WC predicts that ZrN in P63/mmc (on the lattice of NbN) has a N(E) within ~0.2 eV of E_F of 0.331 states/eV per atom and a mean magnitude of the group velocity on the Fermi surface of 6.224 10⁵ m/s.
DFT-PBE predicts that HfZrMo4 in #216 (-3% [001] uniaxial strain, lateral dimensions fixed) has a N(E) within ~0.2 eV of E_F of 0.536 states/eV per atom, a strain-induced change in total energy of 15.21 meV/atom and a uniaxial stress (tension positive) of -8.818 GPa.
WC predicts that HfZr in #187 (biaxial ε_∥ = -1.5%, (0001) plane) has a N(E) within ~0.2 eV of E_F of 1.010 states/eV per atom and a mean magnitude of the group velocity on the Fermi surface of 3.153 10⁵ m/s.
DFT-PBE predicts that NbNi3 in #139 (at p = 6 GPa) has a N(E) within ~0.2 eV of E_F of 0.407 states/eV per atom and a mean magnitude of the group velocity on the Fermi surface of 4.134 10⁵ m/s.
DFT-PBE predicts that B2 nickel monoaluminide in #221 has a N(E) within ~0.2 eV of E_F of 0.418 states/eV per atom and a mean magnitude of the group velocity on the Fermi surface of 7.291 10⁵ m/s.
revPBE gives L10 NiFe a N(E) within ~0.2 eV of E_F of 0.662 states/eV per atom, a mean magnitude of the group velocity on the Fermi surface of 4.517 10⁵ m/s, a spin polarisation near the Fermi level of -51.23 % and a largest single-site spin moment (m_max) of 2.697 Bohr magnetons. When Fe0.5Ni0.5 (alloy, Fm-3m) is measured, the ordered moment is 2.54 μB (single crystal, for Fe, 300 K, disordered, neutron scattering).
DFT-PBEsol predicts that Na (sodium) in #229 has a N(E) within ~0.2 eV of E_F of 0.458 states/eV per atom, a mean magnitude of the group velocity on the Fermi surface of 10.71 10⁵ m/s, a G_VRH of 2.73 GPa, an aggregate Young's modulus Y (VRH) of 7.32 GPa, a C11 of 8.65 GPa and a C12 of 7.30 GPa. Experiment gives Na (Im-3m) a shear modulus of 2.1 GPa (Voigt-Reuss-Hill average of measured elastic constants), a Young's modulus of 6.79 GPa (bcc), a C11 of 7.3 GPa (cubic, single crystal, 298 K, adiabatic) and a C12 of 6.3 GPa.
DFT (LDA) predicts that hexagonal Ni2In in #194 (remark: doubtful) has a N(E) within ~0.2 eV of E_F of 0.650 states/eV per atom.
DFT-PBE gives a sheet of Ta3Se5S a N(E) within ~0.2 eV of E_F of 0.794 states/eV per atom.
DFT-PBE gives TaHf2C3 in P-3m1 a N(E) within ~0.2 eV of E_F of 0.233 states/eV per atom.
DFT-PBEsol gives Ca2LaCP in #99 (biaxial ε_∥ = +0.75%, (001) plane) a N(E) within ~0.2 eV of E_F of 0.131 states/eV per atom, a strain-induced change in total energy of 0.614 meV/atom and a half-trace of the in-plane stress tensor (compression negative) of 0.533 GPa.
DFT-PBEsol predicts that HfZr3C4 in C2/m (-3% biaxial strain in the (010) plane) has a N(E) within ~0.2 eV of E_F of 0.145 states/eV per atom.
vdW-DF2 predicts that Rh3Co3Al2 in #187 has a N(E) within ~0.2 eV of E_F of 1.421 states/eV per atom, a spin polarisation near the Fermi level of -55.45 % and a largest single-site spin moment (m_max) of 1.651 Bohr magnetons.
DFT-PBE gives Ni2AlFe in #123 a N(E) within ~0.2 eV of E_F of 0.790 states/eV per atom, a mean magnitude of the group velocity on the Fermi surface of 3.161 10⁵ m/s, a spin polarisation near the Fermi level of -51.88 % and a largest single-site spin moment (m_max) of 2.765 Bohr magnetons.
DFT (LDA) gives Fe3Ni5 in Pmm2 a N(E) within ~0.2 eV of E_F of 1.035 states/eV per atom, a spin polarisation near the Fermi level of -63.49 % and a largest single-site spin moment (m_max) of 2.583 Bohr magnetons.
DFT-PBE gives Cu2PbPAs in #99 (at p = 4 GPa) a N(E) within ~0.2 eV of E_F of 0.343 states/eV per atom.